Benchmark for Na2Ba6Mn2Ru2O17 (P63/mmc)

Volume
- measured: 15.00 Å³/atom (diffraction)
- calculated, r2SCAN+U: 15.02 Å³/atom